Crystal & Symmetry & System & Method & Remark & Result & experimental value \\
\hline
CaLaGdCu6 & P6/mmm, no. 191 & - & r2SCAN & - & N(E) within ~0.4 eV of EF 0.578 states/eV per atom; near-EF spin polarization 5.20 %; maximum site-projected spin moment 7.242 μB & - \\
ordered In0.8Ga0.2N & I4/m, no. 87 & under uniaxial strain of +1.6% in the [100] direction & GFN1-xTB (tight binding) & - & elastic strain energy 2.196 meV/atom; uniaxial stress (tension positive) 3.106 GPa & - \\
Ta2CrGe3C6 & P3m1, no. 156 & - & SCAN & doubtful: it includes the strain energy of another functional's geometry & enthalpy of formation 0.34 eV/atom & - \\
Rh5PtAl6 & Cmmm, no. 65 & - & r2SCAN & - & N(E) within ~0.4 eV of EF 0.305 states/eV per atom; Hill-averaged shear modulus GH 97.58 GPa; Young's modulus (Voigt–Reuss–Hill average) 253.8 GPa; Poisson's ratio (Voigt–Reuss–Hill average) 0.300; longitudinal wave velocity of the polycrystalline aggregate 6.168 km s⁻¹; vt (polycrystal) 3.295 km s⁻¹ & - \\
Fe3Co4 & I4/mmm, no. 139 & - & MEAM (force field) & - & C44 158.3 GPa; Poisson's ratio (Voigt–Reuss–Hill average) 0.327; longitudinal wave velocity of the polycrystalline aggregate 6.264 km s⁻¹; vt (polycrystal) 3.177 km s⁻¹; Debye temperature (elastic) 468.7 K & - \\
CsGeF3 & R3c, no. 161 & - & PBEsol & - & average electron effective mass 1.09 m0 & - \\
SnNb2O6 & C2/c, no. 15 & ε = -3.6% along [100], all other strain components zero & PBEsol & doubtful & average electron effective mass 1.27 m0 & - \\
LiNbS2 & P-6m2, no. 187 & - & r2SCANh+SOC & - & volume 16.2 Å3/atom & LiNbS2 (P63/mmc): volume = 15.49 Å³/atom (diffraction) \\
Hf4Ru3Co & Pmmm, no. 47 & at the lattice parameters of Hf4Fe3Co & PBEsol+DMFT & - & computed Eg 0.00 eV & - \\
Nb2MoRu4Ag & P4/mmm & -2% biaxial strain in the (001) plane & PBEsol & - & N(E) within ~0.2 eV of EF 0.870 states/eV per atom; elastic strain energy 4.064 meV/atom; mean in-plane stress (negative in compression) -1.643 GPa & - \\
SrCu2O3 & Cmmm, no. 65 & - & r2SCAN & - & lattice parameter along the a axis 3.932 angstrom; lattice parameter b 11.50 angstrom; cell parameter along the c axis 3.516 angstrom; density ρ 5.486 g cm⁻³; average nearest-neighbor distance 2.019 angstrom; smallest first-neighbour distance of copper 1.895 angstrom & a = 3.93 Å (290 K, powder X-ray diffraction, on the paper's own axes) \\
InTe2 & P63/mmc & - & HSE06+D3(BJ) & - & volume 28.5 Å3/atom & - \\